Computed values

| Crystal | Symmetry | Theory | Remark | Volume [A^3/atom] | experiment |
|---|---|---|---|---|---|
| cadmium mercury telluride CdHgTe₂ | #115 | PBEsol | - | 34.4 | - |
| PtPdNi₂Si₂Ge₂ | #6 | PBEsol | - | 14.0 | - |
| Si4Ge2CSn | P3m1 | r2SCAN | - | 19.9 | - |
| In₂Al₈P₅SbAs₄ | #8 | PBEsol | - | 23.6 | - |
| CsBC₇ | #38 | revPBE+D3(BJ) | - | 14.9 | - |
| CuPt₃Al₁₂ intermetallic | #229 | PBE | - | 15.2 | - |
| AgCo₃ intermetallic | #221 | PBE | - | 12.6 | - |
| niobium tantalum silicide NbTa₃Si₄ | #25 | PET-OMat-S (machine-learned potential) | - | 16.1 | - |
| GaAl2As3 | I-4m2 | PBEsol | - | 23.0 | - |
| Cs₄Te₅Se | #8 | MACE-MPA-0 (machine-learned potential) | doubtful: it relaxed to a cell whose proportions differ from the given one's by over 8% | 48.6 | - |
| Co₃Pd intermetallic | #44 | MEAM (force field) | - | 12.4 | - |
| tantalum niobium titanium silicide TaNbTi₆Si₈ | #69 | PBE | - | 15.0 | - |
| Si₂GeC | #115 | LDA | - | 14.7 | - |
| Al4InGa3N8 | P-4 | PBE | - | 11.6 | - |
| chalcopyrite CuGaSe2 | I-42d | LDA | - | 21.5 | volume 21.76 Å³/atom (293 K, diffraction) |
| Cs₆OBr₄ | #167 | SevenNet-0 (machine-learned potential) | - | 45.6 | - |
| TiMoNi₄ intermetallic | #12 | PET-OMat-S (machine-learned potential) | - | 12.3 | - |
| ZnCd₃Te₂Se₂ | #35 | Stillinger-Weber (force field) | - | 29.3 | - |
| PbSiGe2 | P3m1 | PET-OMat-S (machine-learned potential) | - | 27.4 | - |
| In₄Ga₂P₃As₃ | #8 | TPSS | - | 25.8 | - |
| TaPbPCl | #156 | PBE+D3(BJ) | - | 22.5 | - |
| zinc indium telluride | #121 | PBEsol | - | 33.0 | - |
| zirconium titanium vanadium silicide ZrTi₂VSi₄ | #47 | PBEsol | - | 14.6 | - |
| Al₄P₂AsSb | #8 | PBE | - | 23.7 | - |
| ZnAg₃ intermetallic | #194 | PBEsol | - | 15.9 | - |
| zinc-blende mercuric selenide | - | PET-OMAD-S+D3(BJ) (machine-learned potential) | - | 27.9 | volume 27.98 Å³/atom (diffraction) |
| MgCdSn2O6 | Cm | PBE | - | 13.7 | - |
| ε-indium(III) sulfide | - | LDA | - | 21.5 | volume 21.83 Å³/atom (diffraction) |
| SnGe₃O₈ | #10 | PBE | - | 10.4 | - |
| magnesium manganese boride Mg₂MnB₆ | #12 | PBE | - | 9.0 | - |
| Al₃As₂PO₁₂ | #5 | MACE-MPA-0 (machine-learned potential) | - | 14.5 | - |
| ScAu₃ intermetallic | #194 | PET-OMat-S (machine-learned potential) | - | 18.5 | - |